According to HSEsol, PbZrO3 (Pm-3m) (on the lattice of PbTiO3) has a calculated minimum direct band gap of 3.349 eV.

According to HSE06@PBE, monoclinic In3Ga2AlP6 (Cm, monoclinic) (biaxially strained by +2.25% in the (001) plane) has a calculated minimum direct band gap of 1.698 eV.

At the HSE06 level, hexagonal YGePI2 (P-6m2, hexagonal) (at a pressure of 6 GPa) shows a calculated minimum direct band gap of 0.779 eV.

According to LDA, rhombohedral ordered Ga0.5Al0.5P0.5As0.5 (R3m, rhombohedral) (under biaxial strain of +1% in the (11-20) plane, other dimensions fixed) has a calculated minimum direct band gap of 1.152 eV.

According to PBE+D3, trigonal Al3PAs2 (P3m1, trigonal) (sheared by +4.5% between the [11-20] and [0001] axes) has a calculated minimum direct band gap of 2.055 eV.

According to PBEsol, orthorhombic Sn3Ge3Se3TeS2 (Amm2, orthorhombic) (remark: doubtful: the gap is so narrow that the bands may be crossed or inverted) has a calculated minimum direct band gap of 0.121 eV.

According to PBE0, InSbTe3 (Cm) (at 0.5 GPa) has a calculated minimum direct band gap of 1.657 eV.

According to HSE06@PBE, Ga5InP4As2 (Cm) has a calculated minimum direct band gap of 1.591 eV.

At the HSE03 level, monoclinic GaAl2N3 (Cm, monoclinic) (Cm ordering, 39% unlike pairs) shows a calculated minimum direct band gap of 4.178 eV. In experiments on GaAl2N3 (alloy, P63mc), the band gap is 4.87 eV (film, optical transmittance and reflectance).

According to LDA, ScLuO3 (P3m1) (-3% uniaxial strain along [1-100]) has a calculated minimum direct band gap of 3.862 eV.

At the GW (G0W0 from PBE) level, orthorhombic ordered Sn0.5Ge0.5Se0.5Te0.5 (Pmn21, orthorhombic) shows a calculated minimum direct band gap of 0.744 eV.

At the HSE06@PBE level, trigonal ordered CdS0.5Se0.5 (P3m1, trigonal) shows a calculated minimum direct band gap of 1.430 eV.